First-principles data

Sc₂GeTe in P6₃/mmc, +2.4% uniaxial strain along [11-20]; DFT-r2SCAN; volume 24 Å³ per atom
EuAuGe in P6̄m2; DFT-HSE06; volume 23 Å³ per atom; vs measured: EuAuGe (Imm2): volume 22.27 Å³/atom (diffraction)
TaVTi₄Ga₂ in I4/mmm, +2% biaxial strain in the (001) plane; SevenNet-l3i5 (machine-learned potential) (remark: doubtful: it relaxed to a cell whose proportions differ from the given one's by over 8%); volume 16 Å³ per atom
AgZnPO4 in I-4, +0.8% biaxial strain in the (001) plane; PBEsol+U; volume 14 Å³ per atom; vs measured: unstrained AgZnPO4 (P21/c): volume 14.08 Å³/atom (296 K, diffraction)
Cr₃VCN in Imm2; DFT-HSE06; volume 9 Å³ per atom
GaAl₆P₇ in R3m; PBEsol+D3(BJ); volume 20 Å³ per atom
Hg5S4Te in P3m1; MACE-MPA-0 (machine-learned potential); volume 29 Å³ per atom
CdO in Pm3̄n; DFT-r2SCAN; volume 20 Å³ per atom; vs measured: CdO (Fm-3m): volume 12.95 Å³/atom (diffraction)
ZnSe in P4₂/mnm; DFT-HSE06; volume 24 Å³ per atom; vs measured: ZnSe (F-43m): volume 22.76 Å³/atom (diffraction)
SrZrPd₂ in P4/mmm, -1.5% biaxial strain in the (001) plane; PET-OMAD-S (machine-learned potential); volume 21 Å³ per atom
YTiPO in P4/nmm; rSCAN; volume 17 Å³ per atom
Rb₃Sc₂AlSb₃H₃ in R3; DFT-HSE06; volume 30 Å³ per atom
InAl₄N₂P₃ in R3m; DFT-PBEsol; volume 17 Å³ per atom
double perovskite Ca₃WO₆, +2.4% biaxial strain in the (100) plane; DFT-HSE06; volume 13 Å³ per atom; vs measured: unstrained Ca3WO6 (P21/c): volume 12.91 Å³/atom (diffraction)
AuInTe₂ in I4̄2d; PET-MAD-S 1.6+D3(BJ) (machine-learned potential); volume 33 Å³ per atom
AgCu2 in P63/mmc; MACE-MPA-0 (machine-learned potential); volume 14 Å³ per atom